monoclinic gadolinium tantalum oxide (GdTaO$_{4}$) [P2$_{1}$/c, no. 14] was studied in r2SCAN meta-GGA, where its volume per atom equals 12.7 A^3/atom. Measurements on GdTaO4 (P2/c) find a volume of 12.61 Å³/atom (diffraction).
Within r2SCAN+rVV10, Ge5Se4S [Cc] is found to have a volume per atom of 23.3 A^3/atom.
Within r2SCAN meta-GGA, RuAl2Si [I-4] is found to have a volume per atom of 15.3 A^3/atom.
triclinic cadmium gold sulfide (CdAuS$_{2}$) [P$\bar{1}$, no. 2] was studied in r2SCAN meta-GGA, where its volume per atom equals 22.2 A^3/atom.
Within r2SCAN+rVV10, Sn4Ge11O8 [P1] (no spin) is found to have a volume per atom of 16.4 A^3/atom.
orthorhombic calcium gallium telluride (Ca$_{2}$Ga$_{2}$Te$_{5}$) [Pbca, no. 61] (spin-unpolarized) was studied in r2SCAN meta-GGA, where its volume per atom equals 31.6 A^3/atom.
Within r2SCAN+rVV10, cubic aluminum niobium molybdenum oxide (AlNbMoO$_{7}$) [P2$_{1}$3, no. 198] (spin-unpolarized) is found to have a volume per atom of 16.9 A^3/atom.
hexagonal hafnium iron carbide (Hf$_{4}$FeC$_{3}$) [P6$_{3}$/mmc, no. 194] was studied in r2SCAN meta-GGA, where its volume per atom equals 13.9 A^3/atom.
tetragonal La-Sc-Ga compound La$_{2}$ScGa [I4/mmm, no. 139] was studied in r2SCAN meta-GGA, where its volume per atom equals 30.6 A^3/atom.
Within r2SCAN meta-GGA, hexagonal tantalum niobium nitride (TaNbN$_{2}$) [P$\bar{6}$m2, no. 187] is found to have a volume per atom of 10.8 A^3/atom.
HfSn3O5 [Pca21] was studied in r2SCAN+rVV10, where its volume per atom equals 16.2 A^3/atom.
hexagonal Cu$_{2}$Mo$_{3}$TeS$_{4}$ [P6/mmm, no. 191] was studied in r2SCAN meta-GGA, where its volume per atom equals 23.7 A^3/atom.
Within r2SCAN+U, rhombohedral cobalt fluoride (CoF$_{4}$) [R$\bar{3}$m, no. 166] is found to have a volume per atom of 14.6 A^3/atom.
Within r2SCAN meta-GGA, tetragonal strontium yttrium copper oxide (Sr$_{2}$YCu$_{2}$O$_{6}$) [I4/mmm, no. 139] is found to have a volume per atom of 12.8 A^3/atom.
Within r2SCAN+U, monoclinic YNiO(BO$_{3}$) [P2$_{1}$/c, no. 14] is found to have a volume per atom of 11.1 A^3/atom.
Within r2SCAN meta-GGA, Ca6ZrSi4 [P-43m] is found to have a volume per atom of 32.1 A^3/atom.